With DFT-HSE06, we obtain for a platinum dopant on a copper site (PtCu) in Zr2Cu2Si2AsP [P4mm, tetragonal] (substituted fraction x = 1/8) a DOS near EF (about ±0.4 eV) of 0.127 states/eV per atom.

With HISS, we obtain for the CuCdAlTe3 (010) surface [Cm, monoclinic] (8.7-Å-thick slab) an E_vac − E_CBM of 3.4 eV.

Calculations on a neutral Pd vacancy in Co3Pd [P4/mmm] (32-atom cell, Co-rich) with DFT-PBEsol yield an E_f of 1.8 eV.

With v2-sregTM, we obtain for BaCaSc8Ga10 [I4/mmm, tetragonal] a DOS near EF (about ±0.4 eV) of 0.577 states/eV per atom.

Calculations on La4YSe5 [I4/m, tetragonal] with DFT-r2SCAN yield a formation energy of -2.2 eV atom⁻¹.

With DFT-HSE06, we obtain for the K2Se5 (110) surface [C2/m, monoclinic] (12.3-Å-thick slab) a calculated VBM–CBM gap of 2.1 eV.

With DFT-PBEsol, we obtain for a neutral vacant vanadium site (Va_V) (3-fold site) in Ta2NbV3N6 [P-6, hexagonal] (36-atom supercell, elemental reference states) an E_f of 4.3 eV.

Calculations on In substituting for Pb (next to 4 S and 2 Se) in PbSnSSe [P2/m] (1 in 8) with BLYP (remark: doubtful: it includes the strain energy of another functional's geometry) yield a substitutional energy of 0.3 eV.

Calculations on Mg2C3 [Pnnm, orthorhombic] with SCAN (remark: doubtful: it includes the strain energy of another functional's geometry) yield a formation energy of 0.0 eV atom⁻¹. When Mg2C3 (Pnnm) is measured, the formation enthalpy is 79.5 kJ/mol (quoted from the NIST-JANAF tables).

With DFT-PBEsol, we obtain for LaZrNi2Ge2 [P-3m1, trigonal] a volume per atom of 18 Å3/atom.

With DFT-PBEsol, we obtain for MgZrN2 [I41/amd] a calculated smallest valence-to-conduction band gap at the same k-point of 0.497 eV.

With DFT-r2SCAN, we obtain for Ba4PdCuZn2 [P-6m2, hexagonal] a DOS near EF (about ±0.4 eV) of 0.839 states/eV per atom.

With DFT-HSE06, we obtain for CaPd7 [Fm-3m] a DOS near EF (about ±0.4 eV) of 0.831 states/eV per atom.

Calculations on the PdZn5 (110) surface [Amm2, orthorhombic] (5.8-Å-thick slab) with DFT-PBEsol yield a work function φ of 4.2 eV.

With DFT-HSE06, we obtain for In3GaAl8As12 [Cm, monoclinic] (remark: doubtful) an average electron effective mass of 0.11 mₑ.

Calculations on Hg substituting for Ga (site 2 of 2) in Ga3BP4 [P-4m2] (1 in 12) with DFT-r2SCAN yield a substitutional energy of 2.1 eV.

With DFT (LDA), we obtain for the RuRh3 (0001) surface [P6_3/mmc, hexagonal] (8.6-Å-thick slab) a work function φ of 5.6 eV.

Calculations on HfZrAu10Ag4 [Cmmm, orthorhombic] with DFT-PBEsol yield a mass density of 16.02 g/cm3, a mean nearest-neighbour (NN) spacing of 2.856 Å, a cell length a of 5.940 Å, a b-axis lattice constant of 15.68 Å, a c of 5.943 Å and an average distance from Zr to its 12 nearest neighbors of 2.909 Å.

With MS-PBEl, we obtain for Sb substituting for Si in orthorhombic Ba2SiO4 [Pnma] (1 in 4) a cell spin magnetic moment of 0.999 μB and a largest atomic spin magnetic moment of 0.228 μB.

With DFT-r2SCAN, we obtain for the Ca2Ag3In2 (001) surface [C2/m, monoclinic] (13.1-Å-thick slab) a DOS near EF (about ±0.2 eV) of 0.456 states/eV per atom.

With DFT (LDA), we obtain for Sb substituting for W (10-fold site) in NbWS3Te [Pmm2] (1 in 4) a DOS near EF (about ±0.4 eV) of 0.405 states/eV per atom.

Calculations on Mg2MnCoNi4N2 [I4/mmm] with DFT-r2SCAN (remark: not the ground state) yield a formation energy of -0.2 eV atom⁻¹.

Calculations on NbV3O8 [Pm, monoclinic] with DFT-HSE06 (remark: doubtful: it includes the strain energy of another functional's geometry) yield a formation energy of -2.6 eV atom⁻¹.

With DFT-HSE06, we obtain for a neutral Ga-on-Al antisite (4-fold site) in Y2Zn4GaAl3 [P-4m2] (30-atom cell) a DOS near EF (about ±0.4 eV) of 0.233 states/eV per atom.